Computed values

Q: What does PET-OMAD-S (machine-learned potential) give for PdAg (Pmma)?
A: The volume is 15.5 Å³/atom.

Task: estimate the SevenNet-0 (machine-learned potential) result for CaSr3O8 (#3).
Answer: volume 14.8 Å³/atom

When SnHgCu2Se4 (I-42m) is measured, the volume is 24.25 Å³/atom (diffraction).
Task: estimate the PET-OMAD-S+D3(BJ) (machine-learned potential) result for stannite-type SnHgCu2Se4.
Answer: volume 23.3 Å³/atom

Q: What does r²SCAN give for XA-type CoFe2Si?
A: The volume is 10.8 Å³/atom.

Task: estimate the DFT-LDA result for Be2CuAlTe4 (I-42m).
Answer: volume 23.9 Å³/atom

Task: estimate the PET-MAD-S 1.6 (machine-learned potential) result for RhMoW6 (#65).
Answer: volume 15.6 Å³/atom

Task: estimate the r2SCAN+rVV10 result for CrNb2 (#140).
Answer: volume 16.3 Å³/atom

Q: What does r²SCAN give for Ga3Sc6CdMg2 (#65)?
A: The volume is 20.5 Å³/atom.

Task: estimate the GGA-PBEsol result for Na2CsSb (#166).
Answer: volume 37.3 Å³/atom

Task: estimate the HISS result for Pt2SrBaGe6 (#38).
Answer: volume 20.8 Å³/atom

Task: estimate the LAK result for V2Ta2GeSi (#99).
Answer: volume 15.3 Å³/atom

Task: estimate the PET-OMat-S (machine-learned potential) result for NbTaLi2O6 (#38) (+0.5% biaxial strain in the (001) plane).
Answer: volume 14.5 Å³/atom